Simulation summary

| crystal | symmetry | method | atomic volume [A^3/atom] | measured |
|---|---|---|---|---|
| rubidium neodymium promethium sulfide Rb3Nd2PmS6 | C2/m | r2SCAN+rVV10 | 29 | - |
| thallium vanadium bromide Tl3VBr6 | P21/c | r2SCAN+U+rVV10 | 32 | - |
| strontium titanium vanadium oxide SrTiVO5 | C2/c | r2SCAN+U | 13 | - |
| C3H4N2S | Pbca | r2SCAN+rVV10 | 10 | volume 10.63 Å³/atom (100 K, diffraction) |
| La12Al5Sn | Immm | DFT-r2SCAN | 33 | - |
| AlTeBr | C2/m | r2SCAN+rVV10 | 33 | - |
| cesium rubidium neptunium fluoride CsRbNpF6 | P-31c | r2SCAN+U | 25 | - |
| intermetallic La3Sn7 | Cmmm | DFT-r2SCAN | 29 | volume 28.15 Å³/atom (293 K, diffraction) |
| zinc plutonium fluoride ZnPu2F8 | C2/m | DFT-r2SCAN | 15 | - |
| CrCmOS2 | C2/m | DFT-r2SCAN | 16 | - |
| intermetallic TiNbMo | I4mm | DFT-r2SCAN | 17 | - |
| intermetallic FeIr2Zn | C2/m | DFT-r2SCAN | 14 | - |
| protactinium vanadium cobalt hydride PaVCo2H6 | R-3m | DFT-r2SCAN | 8 | - |
| nickel indium gallium oxide NiInGaO4 | Imma | r2SCAN+U | 11 | - |
| CaRhIn4 | Pmma | DFT-r2SCAN | 23 | - |
| intermetallic Cu6Zn2Ga | C2/m | DFT-r2SCAN | 12 | - |
| intermetallic Ca5Ag5Zn2 | C2/m | DFT-r2SCAN | 25 | - |
| Y2Al2GeSi | Amm2 | DFT-r2SCAN | 20 | - |
| chromium manganese gallium nitride CrMn2GaN | P4/mmm | DFT-r2SCAN | 12 | - |
| barium copper cadmium fluoride BaCu2CdF8 | I422 | DFT-r2SCAN | 14 | - |
| nickel rhodium boride Ni2RhB | Cmcm | DFT-r2SCAN | 10 | - |
| intermetallic Ag5Au5Ga2 | C2/m | DFT-r2SCAN | 17 | - |
| barium strontium gallium germanide BaSrGa2Ge2 | P63/mmc | DFT-r2SCAN | 26 | - |
| barium iron arsenide Ba2FeAs2 | Ibam | r2SCAN+rVV10 | 30 | - |